Computed values

| compound | symmetry | system | functional | cell volume per atom [Å^3/atom] | experimental value |
|---|---|---|---|---|---|
| MnNaAsO$_4$ | Imma | - | r2SCAN+U | 11 | MnNaAsO4 (Pnma): volume = 12.76 Å³/atom (diffraction) |
| AlCu$_2$HfY | P4$_2$/mnm | spin-unpolarized | DFT-r2SCAN | 18 | - |
| potassium difluorophosphate (KPO$_2$F$_2$) | I4$_1$ | - | r2SCAN+rVV10 | 15 | KPO2F2 (Pnma): volume = 15.87 Å³/atom (diffraction) |
| Ag2OsBr6 | R-3 | - | DFT-r2SCAN | 28 | - |
| Rh4Pt4B | I4/mmm | - | DFT-PBE | 14 | - |
| Mn$_3$Mg$_2$Si$_5$N$_{10}$ | Cm | - | DFT-r2SCAN | 11 | - |
| LaPd5Al2 | I4/mmm | - | DFT-PBE | 17 | - |
| BiK$_3$O$_3$ | Cm | spin-unpolarized | DFT-r2SCAN | 22 | - |
| NaFe2O3 | P-3m1 | - | DFT-r2SCAN | 10 | volume = 10.42 Å³/atom (diffraction) |
| Be$_4$CeN$_4$ | I4/m | - | DFT-PBE | 9 | - |
| Li$_3$CoO$_6$ | R$\bar{3}$m | - | r2SCAN+U | 8 | - |
| RbSbS$_2$ | P$\bar{1}$ | - | r2SCAN+rVV10 | 29 | RbSbS2 (P1): volume = 29.52 Å³/atom (diffraction) |